Calculated properties

At the r2SCAN meta-GGA level, Mn6Ga29 [P-1, #2] shows a net moment of 0.00 μB per atom.
At the the RPA on parting layers (on PBEsol's orbitals, with r2SCAN+rVV10's spacing and relaxation) level, HfGe2F8 [C2/m] shows an exfoliation energy by the RPA of 9.2 meV/Å².
According to r2SCAN meta-GGA, Fe3Co3Sn2 [Pmmm] has an energy of formation of 0.07 eV per atom.
At the HSE06, as a correction to r2SCAN+rVV10 level, a (010)-oriented CdZn2O3 surface [Cc, #9] shows an ionisation energy by HSE06 of 6.56 eV and an electron affinity by HSE06 at the most stable face of 4.83 eV.
According to r2SCAN meta-GGA, FeTi4S8 [C2/m] has a density of 3.57 g/cm³, a cohesive energy of 5.04 eV/atom and a states at Fermi level of 0.442 per eV per atom.
According to r2SCAN meta-GGA, Ca7TiRu16O48 [P31m, #157] (remark: the magnetic order is undecided) has a largest atomic moment of 1.42 μB, a magnetisation of 0.05 T and a lead of parallel spins over the best other order of -113 meV per magnetic atom.
According to r2SCAN meta-GGA, Au2Al [Pnma, #62] has a density of 14.14 g/cm³, an energy above competing phases of 5 meV/atom, a cohesive energy of 3.80 eV/atom and a states at Fermi level of 0.20 per eV per atom.
At the r2SCAN meta-GGA level, KLu2CuS4 [Cmcm, #63] shows an energy of formation of -1.87 eV per atom.
At the band alignment (HSE06, as a correction to r2SCAN) level, a (0001)-oriented BiGaTeO6 surface [P312, #149] (atoms: as cut, against: SiC) shows a barrier for electrons from cubic SiC by HSE06 of 3.87 eV, a barrier for holes from cubic SiC by HSE06 of -2.46 eV and a limiting barrier from cubic SiC by HSE06 of -2.46 eV.
According to r2SCAN meta-GGA, Sc4TaN5 [Immm, #71] has an energy of formation of -2.03 eV per atom.
At the r2SCAN meta-GGA level, CdAu4Ge2S7 [Cc] shows a volume of 23.1 Å³ per atom.
At the HSE06 hybrid DFT level, α-tetraphosphorus tetrasulfide shows a calculated band gap of 2.89 eV.
According to r2SCAN meta-GGA, KSrCeBiO6 [P-1, #2] has a calculated band gap of 2.29 eV.
At the DFT (PBEsol) level, Mn9FeCo8Al18 [C2/m] shows a shear modulus of 106 GPa and a Young's modulus of 263 GPa.
According to r2SCAN+rVV10, Th4PdAg [I422] has a density of 11.79 g/cm³, an energy above competing phases of 18 meV/atom, a cohesive energy of 5.77 eV/atom and a states at Fermi level of 1.00 per eV per atom.
At the r2SCAN+rVV10 level, NbV3O10 [P-4m2] shows a net moment of 0.00 μB per atom.
According to r2SCAN meta-GGA, a (010)-oriented ordered Mg0.5Zn0.5S surface [Pna2_1, #33] (remark: on (010), next to S and Zn) has a barrier to splitting gaseous H2 in r2SCAN of 1.193 eV, a barrier to splitting adsorbed H2 in r2SCAN of 1.34 eV, a transition-state energy for splitting H2 in r2SCAN of 1.19 eV and an energy of H2's fragments side by side in r2SCAN of 0.96 eV.
In experiments on MgSiO3 (Pbca), the electronic permittivity is 2.66 (along c, 60 K, polarised infrared reflectance). According to r2SCAN meta-GGA, low clinoenstatite magnesium metasilicate has an electronic permittivity of 2.74, a lowest optical vibration at Γ of 122 cm⁻¹ and a highest vibration at Γ, with the longitudinal shift of 1155 cm⁻¹.
At the r2SCAN+rVV10 level, La2Ga4O9 [Pbam, #55] shows an energy of formation of -2.63 eV per atom.
According to r2SCAN meta-GGA, the (001) surface of Rb4In2S5 [P-1] (remark: on (001), next to In and S) has a barrier to splitting gaseous H2 in r2SCAN of 1.045 eV, a transition-state energy for splitting H2 in r2SCAN of 1.04 eV and an energy of H2's fragments side by side in r2SCAN of -0.08 eV.
According to RPA, on RPBE's structures, the (0001) surface of Hf3GaC2 [P63/mmc] has an adsorption energy of CO in the RPA of -2.40 eV.
At the an optimally tuned hybrid (PBE-based) level, NaAlP2S6 [Fdd2, #43] shows a calculated excess of the least direct gap over the band gap, by the optimally tuned hybrid of 0.07 eV, a tuned share of exact exchange at short range of 32.4 % and a spread of the Wannier function that it's tuned on of 3.75 Å².
At the DFT-LDA level, a (001)-oriented ZrMoN surface [P4/nmm, #129] shows a surface energy of 1.76 J/m².
At the r2SCAN meta-GGA level, a (105)-oriented YFe2Si2 surface [I4/mmm, #139] shows a surface energy of 1.83 J/m².